DFT results

According to MACE-MPA-0 (machine-learned potential), monoclinic Ta<sub>2</sub>TiCN<sub>2</sub> [Pm] has a volume of 11 Å^3/atom. According to SevenNet-l3i5 (machine-learned potential), monoclinic ordered Sc<sub>0.5</sub>Al<sub>0.5</sub>N [Cm] has a ΔE<sub>f</sub> of -1.5 eV/atom. According to HSE06@PBE, trigonal ordered AlP<sub>0.5</sub>As<sub>0.5</sub> [P3m1] (under uniaxial strain of -2.4% in the [0001] direction, other dimensions fixed) has a calculated energy gap of 2.3 eV. At the DFT-PBEsol level, tetragonal NbAs [I4<sub>1</sub>md] ((100) plane strained biaxially by +3%) shows a cell length c of 11.94 Å, a ρ of 7.882 g/cm^3, an average nearest-neighbour interatomic distance of 2.626 Å, a minimum distance from Nb to its nearest neighbors of 2.621 Å, a distance from niobium to the furthest atom in its first coordination sphere of 2.647 Å and a (100) out-of-plane strain of -2.732 %. As measured, unstrained NbAs (NbAs type, I41md) has a = 3.452, c = 11.68 Å. As measured, unstrained NbAs (tetragonal, I41md) has a density of 7.93 g/cm³. At the DFT-PBEsol level, trigonal K<sub>2</sub>TeO<sub>3</sub> [P-3] (-4.5% biaxial strain parallel to (0001), zero out-of-plane strain) shows a static dielectric constant ε<sub>0</sub> of 7. According to DFT (r2SCAN), B2 CoAl [Pm-3m] has a C<sub>44</sub> of 164.0 GPa, a ν (Hill average) of 0.230, a longitudinal wave velocity of the polycrystalline aggregate of 7.749 km s⁻¹, an aggregate shear-wave velocity V<sub>S</sub> of 4.587 km s⁻¹ and a Θ<sub>D</sub> (elastic) of 673.7 K. In experiments on it, the Debye temperature is 630 K (calorimetric, adiabatic low-temperature calorimetry). According to PBE+D3(BJ), trigonal Bi<sub>3</sub>Te<sub>2</sub>Se [P3m1] ((0001) plane strained biaxially by -0.5%) has an E<sub>strain</sub> of 0.324 meV per atom and a mean in-plane normal stress in the tension-positive convention of -0.333 GPa. At the rev-vdW-DF2 level, Ge2Sc2Te5 [P-3m1] (on the lattice of Ge2Ga2Te5) shows a calculated energy gap of 0.5 eV.